Calculations on HfTaS3Se (P3m1) (uniaxial strain ∥ [1-100]: -2.25%) with r2SCAN+D3(BJ)-ATM yield a density of states within about 0.2 eV of the Fermi level of 0.345 states/eV per atom, an energy relative to the unstrained cell of 4.874 meV/atom and a uniaxial stress, positive in tension of -3.226 GPa.
With PET-MAD-S 1.6 (machine-learned potential), we obtain for a freestanding sheet of HfSSe (under an in-plane biaxial strain of +1%) (remark: without LO-TO splitting) a top optical phonon of 298 cm-1.
With PET-MAD-S 1.6 (machine-learned potential), we obtain for CdB4Sn (Pmmm) (remark: doubtful: it relaxed to a cell whose proportions differ from the given one's by over 8%) an energy of formation of 0.54 eV/atom.
With vdW-DF-C09, we obtain for CdCl2-type NiI2 (remark: not the ground state) a calculated band gap of 0.00 eV. In the lab, it shows a band gap of 1.8 eV (single crystal, 100 K, photoconductivity).
With DFT-PBE, we obtain for TiCo2Nb (P4/mmm) (remark: not the ground state; doubtful: it includes the strain energy of another functional's geometry) an energy of formation of -0.20 eV/atom.
Calculations on HfZr2NbO8 (Pmm2) (uniaxial strain ∥ [001]: +1.6%) with DFT-PBE yield a volume of 11.4 Å³/atom.
With DFT-PBEsol, we obtain for orthorhombic NiGe a volume of 13.1 Å³/atom. Experimentally, NiGe (Pnma) has a volume of 13.40 Å³/atom (diffraction).
Calculations on HfSnZr2O6Te2 (Fmm2) with DFT-PBEsol yield a volume of 19.1 Å³/atom.
With LAK, we obtain for Zr2CSi (Pmmn) (at 4.5 GPa) a density of states within about 0.2 eV of the Fermi level of 0.205 states/eV per atom.
With r2SCAN+D3(BJ)-ATM, we obtain for KLiAu2S2 (Amm2) (+1.6% biaxial strain in the (001) plane) a volume of 24.4 Å³/atom.
With DFT-PBEsol, we obtain for Li3Ag (Fm-3m) a density of states within about 0.2 eV of the Fermi level of 0.374 states/eV per atom, a mean Fermi velocity of 7.470 10⁵ m/s, a shear modulus (Hill average) of 8.28 GPa, a Young's modulus (Hill average) of 22.62 GPa, an elastic constant C11 of 30.07 GPa and an elastic constant C12 of 27.44 GPa.
Calculations on Ta2RuCo (P4/mmm) with DFT-r2SCAN (remark: not the ground state) yield a net moment of 0.56 μB/atom.
With DFT-r2SCAN, we obtain for CdVO3 (Pm-3m) (at 12 GPa) a density of states within about 0.2 eV of the Fermi level of 0.331 states/eV per atom.
Calculations on Mo4Se5S3 (Cm) (-1% uniaxial strain along [010]) with rev-vdW-DF2 yield a hole mass (harmonic mean over directions) of 0.951 m_e, an energy relative to the unstrained cell of 1.179 meV/atom and a uniaxial stress, positive in tension of -1.838 GPa.
With DFT-PBEsol, we obtain for TaNiSi (F-43m) an energy of formation of -0.38 eV/atom.
With HSE06@PBE, we obtain for In4TeSeS2 (P3m1) (+1% biaxial strain in the (0001) plane) a calculated smallest direct gap of 0.676 eV.
With MACE-MPA-0 (machine-learned potential), we obtain for Y2AgGa (P4/mmm) (at 6 GPa) a volume of 21.9 Å³/atom.
Calculations on InCoF4 (P21/c) with DFT-r2SCAN yield a net moment of 0.00 μB/atom.
With DFT-r2SCAN, we obtain for Mn3Ge (Pm-3m) a net moment of 2.33 μB/atom. In experiments on Mn3Ge (D0_22, I4/mmm), the saturation moment per atom is 0.23 μB (298 K, composition Mn3.4Ge).
Calculations on CaCdTe2Se8 (I-4) (at 4 GPa) with DFT-PBEsol yield a lattice constant a of 6.181 Å, a lattice constant c of 15.41 Å, a density of 5.865 g/cm³, a mean distance to the nearest neighbour of 2.660 Å and a mean distance from the Cd site to its 8 nearest neighbours of 2.844 Å.
With MACE-MPA-0 (machine-learned potential), we obtain for FeNi2TeO6 (R3) a volume of 11.1 Å³/atom.
With PBE+D3(BJ), we obtain for rock-salt LuTe (Fm-3m) an energy of formation of -1.14 eV/atom.
Calculations on hcp Co with DFT-PBE (remark: doubtful) yield a mean Fermi velocity of 3.340 10⁵ m/s.
Calculations on InAlN2 (P3m1) (+1% biaxial strain in the (0001) plane, other dimensions held) with PBE+D3 yield an energy relative to the unstrained cell of 2.594 meV/atom and a mean in-plane stress, positive in tension of 3.455 GPa.
Calculations on MoNi2Sn (Fm-3m) (ε_biax = +0.5% in the (001) plane) with MACE-MPA-0 (machine-learned potential) yield a volume of 14.2 Å³/atom.
Calculations on In2GaSb2Bi (Imm2) (-4.5% [001] uniaxial strain, lateral dimensions fixed) with DFT-PBEsol yield a calculated band gap of 0.00 eV.
Calculations on Pb3SeO6 (P21/m) with DFT (LDA) (remark: doubtful) yield a hole mass (harmonic mean over directions) of 2.977 m_e.
With PBEsol0, we obtain for Y2ScAlO6 (P-6m2) a calculated band gap of 5.56 eV.
With MS2, we obtain for NaMnH3 (Pm-3m) (ε_biax = +1.5% in the (111) plane) (remark: not the ground state) a largest spin moment on one atom of 4.005 μB.
Calculations on Hf2TiSiO8 (I-4m2) with DFT (LDA) yield a mean electron mass of 1.62 m_e.
With DFT (LDA), we obtain for Sn5MgO6 (P4mm) (ε_biax = -0.8% in the (001) plane) a calculated smallest direct gap of 1.370 eV.
With DFT-PBEsol, we obtain for CaZn2Cu3 (Cmmm) (uniaxial strain ∥ [100]: +3%) (remark: doubtful: the k-mesh, or the interpolation on it, may be too coarse) a density of states within about 0.2 eV of the Fermi level of 0.438 states/eV per atom.